Task: estimate the DFT (r2SCAN) result for SmAg2Zn3 [P6/mmm, no. 191].
Answer: phonon-limited resistivity at 300 K 22.2 μΩ cm

Task: estimate the DFT (PBEsol) result for Pd5ZnP [P4/mmm, no. 123].
Answer: phonon-limited resistivity at 300 K 13.4 μΩ cm

Q: What does DFT (PBEsol) give for Sc5AsSe5 [C2/m]?
A: The phonon-limited resistivity at 300 K is 26.0 μΩ cm.

Task: estimate the DFT (r2SCAN) result for orthorhombic Y3Ge5.
Answer: phonon-limited resistivity at 300 K 122.9 μΩ cm

Task: estimate the DFT (r2SCAN) result for YCu9Ga2 [I41/amd, no. 141].
Answer: phonon-limited resistivity at 300 K 29.1 μΩ cm

Task: estimate the DFT (r2SCAN) result for TaRhSi [Pnma, no. 62].
Answer: phonon-limited resistivity at 300 K 55.3 μΩ cm

Q: What does DFT (r2SCAN) give for Sr2ZnGeSi2 [Pmm2, no. 25]?
A: The phonon-limited resistivity at 300 K is 50.6 μΩ cm.

Q: What does DFT (r2SCAN) give for Sc5HfN5 [C2/m, no. 12]?
A: The phonon-limited resistivity at 300 K is 19.9 μΩ cm.

Q: What does DFT (r2SCAN) give for V8GaC4 [C2/m]?
A: The phonon-limited resistivity at 300 K is 101.3 μΩ cm.

Task: estimate the DFT (r2SCAN) result for Zr4N3 [R-3m].
Answer: phonon-limited resistivity at 300 K 62.8 μΩ cm

Task: estimate the DFT (r2SCAN) result for Ca2Pd4In3 [Cmce, no. 64].
Answer: phonon-limited resistivity at 300 K 22.9 μΩ cm

Q: What does DFT (PBEsol) give for Ti2Rh6H [Fm-3m, no. 225]?
A: The phonon-limited resistivity at 300 K is 9.4 μΩ cm.

Q: What does DFT (PBEsol) give for ScZr2Te4 [C2/m]?
A: The phonon-limited resistivity at 300 K is 124.3 μΩ cm.

Task: estimate the DFT (r2SCAN) result for Nd4SbTe3 [I4/mmm, no. 139].
Answer: phonon-limited resistivity at 300 K 34.0 μΩ cm

Q: What does DFT (PBEsol) give for Bi4Sb3Te [Pm, no. 6]?
A: The phonon-limited resistivity at 300 K is 27.4 μΩ cm.

Q: What does DFT (r2SCAN) give for Sm4IrTl [F-43m]?
A: The phonon-limited resistivity at 300 K is 233.0 μΩ cm.

Task: estimate the DFT (r2SCAN) result for Zr4AlN2 [Cmcm, no. 63].
Answer: phonon-limited resistivity at 300 K 41.4 μΩ cm

Task: estimate the DFT (r2SCAN) result for TiNbGa [P63/mmc, no. 194].
Answer: phonon-limited resistivity at 300 K 26.9 μΩ cm

Q: What does DFT (r2SCAN) give for ThZrSb [I4/mmm, no. 139]?
A: The phonon-limited resistivity at 300 K is 48.2 μΩ cm.

Task: estimate the DFT (r2SCAN) result for Ca2PtAg [P21/m, no. 11].
Answer: phonon-limited resistivity at 300 K 10.9 μΩ cm

Task: estimate the DFT (r2SCAN) result for LiEr6S8 [Fm-3m, no. 225].
Answer: phonon-limited resistivity at 300 K 21.9 μΩ cm

Q: What does DFT (r2SCAN) give for RuCu2Zn5 [I4/mmm]?
A: The phonon-limited resistivity at 300 K is 21.6 μΩ cm.

Q: What does DFT (r2SCAN) give for Zr2InN [P63/mmc]?
A: The phonon-limited resistivity at 300 K is 30.9 μΩ cm.

Experiment gives ZrGeTe (P4/nmm) a resistivity of 50 μΩ cm (tetragonal ZrSiS-type (PbFCl-type), single crystal, in the basal plane, 300 K, four-point ac resistivity).
Q: What does DFT (PBEsol) give for ZrGeTe [P4/nmm, no. 129]?
A: The phonon-limited resistivity at 300 K is 33.7 μΩ cm.